{"formula": "PbSi4C5", "sg": "I-4", "xc": "DFT (PBE)", "hole mass (harmonic mean over directions) [m_e]": 0.494}
{"formula": "TiRu3O8", "sg": "C2/m", "case": "uniaxially strained by -2% along [001]", "xc": "MACE-MPA-0 (machine-learned potential)", "energy relative to the unstrained cell [meV/atom]": 1.284, "uniaxial stress, positive in tension [GPa]": -1.842}
{"formula": "C", "sg": "Fd-3m", "case": "+1.5% equibiaxial strain in (111), other strain components zero", "xc": "DFT (PBEsol)", "energy relative to the unstrained cell [meV/atom]": 9.153, "mean in-plane stress, positive in tension [GPa]": 17.96}
{"formula": "hexagonal Li3Sb", "sg": "P63/mmc", "case": "on the lattice of Li3Bi", "lab value": "Li3Sb (Fm-3m): smallest direct gap 3.1 eV (film, optical)", "xc": "HSE06@PBE", "calculated smallest direct gap [eV]": 2.318}
{"formula": "MoTe2", "case": "2D sheet", "xc": "DFT (r2SCAN)", "ionization potential [eV]": 5.06}
{"formula": "HFeO2", "sg": "P-1", "case": "at 2 GPa", "lab value": "HFeO2 (α (goethite), Pnma) at ambient pressure: ordered moment 4 μB (for Fe)", "xc": "DFT (PBEsol)", "hole mass (harmonic mean over directions) [m_e]": 1.064, "largest spin moment on one atom [μB]": 3.606}
{"formula": "Sr3SnTi2O9", "sg": "Cmmm", "case": "under biaxial strain of +2.4% in the (001) plane", "xc": "rigid-ion Morse (force field)", "volume [Å³/atom]": 12.9}
{"formula": "BiNbO4", "sg": "Cmmm", "xc": "DFT (r2SCAN)", "formation energy [eV/atom]": -2.18}